Within r2SCAN50, K2AgSb [No. 63] is found to have a calculated largest gap near EF of 3.626 eV and a calculated ε(lowest unoccupied) − ε(highest occupied) of 3.626 eV.
Within MACE-MPA-0 (machine-learned potential), the (10-10) facet of AuAg [No. 164] (9.9 Å thick film) (remark: doubtful: the cells may differ in a second way, such as a distortion that only some of them made, so their differences needn't come from the stated change) is found to have a surface formation energy of 0.67 J/m².
ordered Mg0.5Hg0.5Te [No. 122] was studied in HISS, where its me* equals 0.14 m₀.
Within HLE17, an atomically thin sheet of 2H-vanadium diselenide [No. 194] (3-layer-thick film) is found to have an electron work function of 6.97 eV. When VSe2 (P-3m1) is measured, the work function is 5 eV (film, 1 layer, 300 K, synchrotron photoemission).